Calculated properties

Ti3MoGe2 (P-3m1) | PBEsol | bulk modulus B0: 166 GPa
Sr2AgMg (P4/mmm) | PBEsol | bulk modulus B0: 26 GPa
ZrWSi (Ima2) | PET-MAD-S 1.6 (machine-learned potential) | bulk modulus B0: 175 GPa
cubic TiC | PET-OMAD-S (machine-learned potential) | bulk modulus B0: 277 GPa [lab value: bulk modulus 240 GPa]
LaY2LuO6 (P3m1) | PBEsol | bulk modulus B0: 145 GPa
BaSr2Ca3Mg6 (C2/m) | r²SCAN | bulk modulus B0: 22 GPa
ordered In0.25Ga0.5Al0.25Sb (I-42m) | rVV10 | bulk modulus B0: 43 GPa
ScCo2BSi (I4mm) | PBEsol | bulk modulus B0: 194 GPa